We ran DFT-r2SCAN on a nanosheet of rhombohedral WSTe in R3m, No. 160 (2-layer) (remark: doubtful) and found that its conduction band minimum below the vacuum level is 5.70 eV.

We ran PBE0@PBE on a sheet of InGaSSe in R3m (3 layers) (remark: doubtful) and found that its valence band maximum below the vacuum level is 6.43 eV.

When the (010) face of alpha-HGaO2 in Pnma, No. 62 (film thickness 7.4 Å) is calculated with HSE06@PBE, the valence band maximum below the vacuum level is 8.00 eV.

We ran DFT (LDA) on the (100) face of orthorhombic AgCuS in Cmcm, No. 63 (film thickness 7.8 Å) and found that its calculated Eg (direct) is 1.579 eV. In the lab, bulk AgCuS (room-temperature orthorhombic (beta), Cmc21) shows a band gap of 0.9 eV (optical diffuse reflectance).

We ran DFT-PBE on hexagonal Cs3K3ZnSe4 in P63mc, No. 186 and found that its ΔEf is -1.05 eV/atom.

We ran DFT-PBEsol on the (101) face of tetragonal BaFe2P2 in I4/mmm, No. 139 (film thickness 3.6 Å) (remark: doubtful) and found that its conduction band minimum below the vacuum level is 4.27 eV.

When the (010) face of orthorhombic NbPt2 in Immm, No. 71 (film thickness 4.0 Å) is calculated with DFT-PBEsol, the work function Φ is 5.26 eV.

We ran DFT-PBEsol on the (100) surface of Li2AgCd in F-43m (9.2 Å film) (remark: doubtful) and found that its density of states within about 0.2 eV of the Fermi energy is 0.535 states/eV per atom.

We ran DFT (LDA) on the (11-20) face of trigonal Sn2GeSeTe2 in P3m1, No. 156 (film thickness 4.3 Å) and found that its valence band maximum below the vacuum level is 4.89 eV.

When Ni_Co in hexagonal Ir3Co3Al2 in P-6m2, No. 187 (16.7% Ni-doped) is calculated with DFT-PBE, the density of states within about 0.4 eV of the Fermi energy is 1.199 states/eV per atom, the spin polarisation in the vicinity of the Fermi level is -28.27 %, the total magnetization of the cell is 6.086 Bohr magnetons and the largest local magnetic moment (spin contribution) is 1.221 Bohr magnetons.

When the (100) face of orthorhombic TiNiSi2 in Pmn21, No. 31 (film thickness 7.6 Å) is calculated with DFT-PBEsol, the density of states within about 0.2 eV of the Fermi energy is 0.454 states/eV per atom.

When trigonal Al3SbAs2 in P3m1, No. 156 is calculated with HSE06@PBE, the calculated energy gap is 1.24 eV.

We ran DFT-PBE on Se_As in trigonal InAl2P2As in P3m1, No. 156 (1 in every 9 substituted) (remark: doubtful: it includes the strain energy of another functional's geometry) and found that its substitutional energy is 0.32 eV.

When tetragonal Sr2TiRuO6 in I4/m, No. 87 is calculated with MACE-MPA-0 (machine-learned potential), the highest Gamma-point phonon wavenumber of the calculated cell is 697.1 1/cm.

When a nanosheet of 3R-NbSe2 (4-layer) is calculated with DFT (LDA), the work function Φ is 5.87 eV. Measurements on NbSe2 (P63/mmc) find a work function of 5.9 eV.

When a neutral Si vacancy (site 5 of 6) in SnGe9Si6 in P3m1 (48-atom cell) is calculated with DFT-PBE, the average nearest-neighbor outward relaxation at the defect site is -0.288 Å and the maximum displacement of a host atom from its unrelaxed position is 0.573 Å.